Simulation summary

Experiment gives PtTe (orthorhombic) a band gap of 0 eV (a metal, no gap). PBEsol gives PtTe [P4_2/m, No. 84] a calculated Eg of 0.00 eV.
HSE06+D3(BJ) predicts that V3Te4Se2 [P3m1] has a magnetic moment of 0.34 μ_B/atom.
LDA predicts that PbGe10C3 [Imm2, No. 44] (remark: doubtful) has a density of states within about 0.4 eV of the Fermi energy of 0.245 states/eV per atom.
r2SCAN gives MnSeO5 [C2/c, No. 15] a largest atomic spin magnetic moment of 2.710 μ_B.
PBEsol predicts that Hf4Fe3Zn [P4/mmm, No. 123] (remark: doubtful) has a density of states within about 0.2 eV of the Fermi energy of 0.566 states/eV per atom.
Experimentally, unstrained Al6C3N2 (R-3m) has a volume of 11.08 Å³/atom (diffraction). MACE-MPA-0 (machine-learned potential) predicts that Al6C3N2 [R-3m, No. 166] (+0.5% uniaxial strain along [1-100]) has an atomic volume of 11.6 Å³ per atom.
MACE-MPA-0 (machine-learned potential) predicts that Sr2MnReO6 [Fm-3m, No. 225] has an atomic volume of 13.5 Å³ per atom.
r2SCAN+D3(BJ)-ATM predicts that C16H4Br4N4 [P-1, No. 2] has an atomic volume of 13.6 Å³ per atom.
PET-MAD-S 1.6 (machine-learned potential) predicts that Ba3SiF2 [Immm, No. 71] has an atomic volume of 28.4 Å³ per atom.
r2SCAN predicts that Co2Cu2NiAg [Amm2, No. 38] has a magnetic moment of 0.71 μ_B/atom.
SCAN predicts that Mg4CdHgS6 [P2/m, No. 10] has an atomic volume of 18.6 Å³ per atom.
HSE06+D3 gives IrSF [P3m1, No. 156] a calculated Eg of 2.47 eV.
SevenNet-0 (machine-learned potential) gives ordered Mg0.25Hg0.75S [R3m, No. 160] (+3% biaxial strain in the (11-20) plane) an elastic strain energy of 10.28 meV atom⁻¹ and a mean biaxial stress (tension positive) of 2.174 GPa.
SevenNet-l3i5 (machine-learned potential) predicts that Pb4CdS3Se2 [R3m, No. 160] has an atomic volume of 26.9 Å³ per atom.
LDA predicts that Kr [Fm-3m, No. 225] has an atomic volume of 37.8 Å³ per atom.
HSE06 gives Pb7Se3Te4 [R-3m, No. 166] (+1.6% uniaxial strain along [0001], other dimensions held) a calculated minimum direct energy gap of 1.075 eV.